According to r2SCAN meta-GGA, Ga4Ca3 [Immm] has a London penetration depth without defects in r2SCAN, with any correction for spin-orbit coupling of 68 nm, a coherence length without defects in r2SCAN, with any correction for spin-orbit coupling of 1209 nm, a product of λ and the phonons' mean square energy in r2SCAN, with any correction for spin-orbit coupling of 104 meV² and a logarithmic mean energy of the phonons that couple in r2SCAN, with any correction for spin-orbit coupling of 11.9 meV.

According to r2SCAN meta-GGA, the (010) surface of Ag5Ga [C2/m] has a surface energy of 1.00 J/m².

According to DD-RSH-CAM with spin-orbit coupling, GaZn3LiS5 [P1] has a theoretical band gap of 4.48 eV.

According to PBEsol, harmonic, Ni5Ge3 [C2/c] (element: Ge) has a root-mean-square displacement of Ge along one axis at 298 K by PBEsol of 0.0826 Å.

At the HSE06 hybrid DFT level, BaGeSi3O9 [P-6c2] shows a theoretical least direct gap of 6.21 eV and a theoretical band gap with spin-orbit coupling of 5.99 eV.

According to r2SCAN+rVV10, LaHg2Te [Cmcm] has a density of 9.74 g/cm³, an energy above competing phases of -14 meV/atom, a cohesive energy of 3.05 eV/atom and a states at Fermi level of 0.52 per eV per atom.

At the HSE06+D3 level, Ag2GeTe2S [Cmc21] shows a theoretical band gap of 0.85 eV.

At the HSE06 hybrid DFT level, BaAgBiSe3 [P21/m] shows a formation energy of -0.99 eV per atom.

At the r2SCAN+rVV10 level, La4AgTe3 [P2/c] shows a volume of 33.1 Å³ per atom.

According to r2SCAN meta-GGA, IrMnO4 [I41md] has a free path beyond which half of the heat is carried at 300 K by the Boltzmann equation in r2SCAN of 161.8 nm and a share of the heat-carrying phonons' scattering that is by four-phonon collisions at 300 K by the Boltzmann equation in r2SCAN of 2.0 %.

At the r2SCAN+U level, Fe2Y2Ba4O11 [Pmc21] shows a volume of 15.7 Å³ per atom. In the lab, Fe2Y2Ba4O11 (Pmc21) shows a volume of 15.66 Å³/atom (diffraction).

According to HSE06 hybrid DFT, AlScCO [P63mc] has a lattice thermal conductivity along a at 300 K by the Boltzmann equation in HSE06 of 28.51 W/(m K), a lattice thermal conductivity along b at 300 K by the Boltzmann equation in HSE06 of 28.51 W/(m K), a lattice thermal conductivity along c at 300 K by the Boltzmann equation in HSE06 of 24.75 W/(m K), a free path beyond which half of the heat is carried at 300 K by the Boltzmann equation in HSE06 of 54.3 nm, a mean lattice thermal conductivity with one isotope of each element at 300 K by the Boltzmann equation in HSE06 of 27.29 W/(m K) and a share of the heat-carrying phonons' scattering that is by four-phonon collisions at 300 K by the Boltzmann equation in HSE06 of 3.4 %.

According to DFT (PBEsol), Ni4Sr3As4 [C2/m] (remark: relaxed again into space group Immm) has a phonon-limited resistivity at 300 K along the best direction of 49.18 μΩ cm, a ratio of the highest to the lowest resistivity by direction of 1.82, a phonon-limited resistivity at 77 K by Ziman's formula of 13.06 μΩ cm, a rise of the phonon-limited resistivity with temperature at 300 K of 0.350 % per K, a Drude lifetime of the electrons at 300 K of 7.5 fs and a plasma energy in PBEsol of 3.11 eV.

At the r2SCAN+rVV10 level, PbFCl-type zirconium oxide sulfide shows a lattice thermal conductivity along a at 300 K by the Boltzmann equation in r2SCAN of 20.90 W/(m K), a lattice thermal conductivity along b at 300 K by the Boltzmann equation in r2SCAN of 20.90 W/(m K), a lattice thermal conductivity along c at 300 K by the Boltzmann equation in r2SCAN of 11.82 W/(m K), a free path beyond which half of the heat is carried at 300 K by the Boltzmann equation in r2SCAN of 20.4 nm, a mean lattice thermal conductivity with one isotope of each element at 300 K by the Boltzmann equation in r2SCAN of 18.38 W/(m K) and a share of the heat-carrying phonons' scattering that is by four-phonon collisions at 300 K by the Boltzmann equation in r2SCAN of 3.4 %.

At the a fit to the RPA's screening (on r2SCAN's bands) level, chalcopyrite copper aluminum telluride shows an inverse range of the screening of 1.17 Å⁻¹.

At the phonons alone in r2SCAN, at 300 K level, ScNiSn [Pnma] shows a mean free path of electrons at 300 K in r2SCAN of 6.4 nm.

According to r2SCAN meta-GGA, Ga3Cu2Y3 [Cmcm] has a redness a* less yellowness b* of -8.7.

According to r2SCAN meta-GGA, the (11-22) surface of hexagonal ZrO [P-62m] has a surface energy of 1.77 J/m².

At the r2SCAN meta-GGA level, Cu7CaO12 [Im-3] shows a shear modulus of 78 GPa and a Young's modulus of 206 GPa.

At the HSE06 hybrid DFT level, Ag3NdTe3 [R-3] (remark: 4f levels left out) shows a theoretical band gap of 1.72 eV.

According to Boltzmann equation in r2SCAN+rVV10, with In's mass set to 65.4, InZnAsTe [R3m] (temperature: 300, mass of: In, mass: 65.4) has a share of the lattice thermal conductivity that is tunnelling between modes at 300 K by the Boltzmann equation in r2SCAN, with one element's mass changed of 0.51 %, a share of the heat-carrying phonons' scattering that is by four-phonon collisions at 300 K by the Boltzmann equation in r2SCAN, with one element's mass changed of 13.1 %, a free path beyond which half of the heat is carried at 300 K by the Boltzmann equation in r2SCAN, with one element's mass changed of 125.4 nm, a lattice thermal conductivity along a at 300 K by the Boltzmann equation in r2SCAN, with one element's mass changed of 11.98 W/(m K), a lattice thermal conductivity along b at 300 K by the Boltzmann equation in r2SCAN, with one element's mass changed of 11.98 W/(m K) and a lattice thermal conductivity along c at 300 K by the Boltzmann equation in r2SCAN, with one element's mass changed of 10.29 W/(m K).

At the Meep, on r2SCAN with the gap of HSE06 level, CoAsS (cobalt arsenic sulfide) [Pmn21] shows a wire-grid extinction ratio at 248 nm of 36.9 dB and a wire-grid transmittance at 248 nm of 45 %.

At the HSE06 hybrid DFT level, KLi3PbO4 [P-1] shows a theoretical least direct gap of 3.09 eV.

At the r2SCAN meta-GGA level, Mg2BaO3 [P-3m1] shows a volume of 12.7 Å³ per atom.

At the Boltzmann equation in r2SCAN+rVV10 level, BeZnTe2 [I-42d] (temperature: 300) shows a mean lattice thermal conductivity in r2SCAN with dispersion forces at 300 K of 16.7 W/(m K), a lattice thermal conductivity in its worst direction at 300 K by the Boltzmann equation in r2SCAN of 15.87 W/(m K), a ratio of the best direction's lattice thermal conductivity to the worst's at 300 K by the Boltzmann equation in r2SCAN of 1.08, a mean width of the phonons, as a share of their frequency, at 300 K by the Boltzmann equation in r2SCAN of 0.51 % and a share of the lattice thermal conductivity that is tunnelling between modes at 300 K by the Boltzmann equation in r2SCAN of 0.85 %.

According to r2SCAN+rVV10, AuSbTe [C2/c] has a shear modulus of 25 GPa and a Young's modulus of 62 GPa.

According to r2SCAN meta-GGA, Nb2BaRb2O7 [Fmm2] has a net magnetic moment of 0.00 μB per atom.

At the r2SCAN meta-GGA level, Ti8ON3 [C2/m] shows a density of 4.97 g/cm³, an energy above competing phases of 20 meV/atom, a cohesive energy of 6.12 eV/atom and a states at Fermi level of 0.86 per eV per atom.

According to Ziman's formula (on r2SCAN's electron-phonon coupling, with PBEsol's spin-orbit correction), Hf2In5 [P4/mbm] has a rise of the phonon-limited resistivity with temperature at 300 K in r2SCAN, with any correction for spin-orbit coupling of 0.349 % per K.

According to r2SCAN+U, BaMn2O(PO4)2 [C2] has a formation energy of -2.57 eV per atom.

At the r2SCAN meta-GGA level, Ti4ON [I41md] shows a volume of 12.2 Å³ per atom.

At the r2SCAN+rVV10 level, Ga4GeSb2Se [I-42m] shows a lattice thermal conductivity in its best direction at 300 K by the Boltzmann equation in r2SCAN of 10.20 W/(m K) and a rise in the lattice thermal conductivity in r2SCAN with dispersion forces at 300 K with one isotope of each element of 1.78 %.